DFT results

crystal & space group & case & functional & remark & result & experiment \\
\hline
KFeCl3 & Pnma & - & GGA-PBEsol & - & length of lattice vector a 8.587 Å; unit-cell edge length b 3.660 Å; unit-cell edge length c 14.19 Å; crystal density 2.999 g/cm^3; nearest-neighbor distance averaged over all atoms 2.549 Å; smallest first-neighbour distance of potassium 3.118 Å & a = 8.715, b = 3.845, c = 14.15 Å (diffraction, on the paper's own axes) \\
PbCd3Se2Te2 & R3m & - & GGA-PBE & - & atomic volume 27.6 Å³/atom & - \\
Ti2VS2Se4 & P3m1 & - & DFT-LDA & doubtful: it includes the strain energy of another functional's geometry & formation energy per atom -1.09 eV per atom & - \\
Rb2FeCoF6 & Fm-3m & - & PBE+U & - & length of lattice vector a 8.429 Å & - \\
SnWO5 & Pm & -3.6% uniaxial strain along [001], other dimensions held & GGA-PBE & doubtful & me* 0.53 m_0 & - \\
Ag2CuSn & P21/m & +4.5% biaxial strain in the (100) plane, other dimensions held & LAK & - & DOS at the Fermi level 0.265 states/eV per atom & - \\
CaTaO3 & Pm-3m & on the lattice of SrTaO3 & DFT-LDA & - & density of states N(E) averaged over approximately EF ± 0.2 eV 0.230 states/eV per atom & - \\
ZrCrFe & Amm2 & - & GGA-PBE & - & magnetic moment 0.34 μ_B/atom & - \\
ZrWO5 & Pmn21 & +2.4% biaxial strain in the (010) plane & vdW-DF-cx & - & calculated bandgap 0.67 eV & - \\
VAsBr & - & sheet & GGA-PBEsol & doubtful & vacuum work function 4.67 eV & - \\
Y2ScGaN4 & R-3m & - & GGA-PBE & - & me* 0.32 m_0 & - \\
Cd2In3GaO8 & R-3m & -1.6% biaxial strain in the (0001) plane & MACE-MPA-0 (machine-learned potential) & - & strain energy Es 5.512 meV atom⁻¹; mean biaxial stress (tension positive) -4.063 GPa & - \\
CoCu & R-3m & - & GGA-PBE & doubtful: it includes the strain energy of another functional's geometry & formation energy per atom 0.15 eV per atom & - \\
β-tin nitride & P63/m & - & GGA-PBE & without LO-TO splitting & top zone-centre optical mode 728 cm^-1 & - \\
niobium nitride & I41md & - & rev-vdW-DF2 & - & B0 319 GPa & NbN (hexagonal epsilon, P63/mmc): bulk modulus 373 GPa (ceramic, 300 K, ultrasonic measurements) \\
VPtS2Se2 & P-3m1 & - & GGA-PBE & - & density of states N(E) averaged over approximately EF ± 0.2 eV 0.330 states/eV per atom; spin polarization near the Fermi level 67.58 %; highest spin moment of any atom 1.538 μB & - \\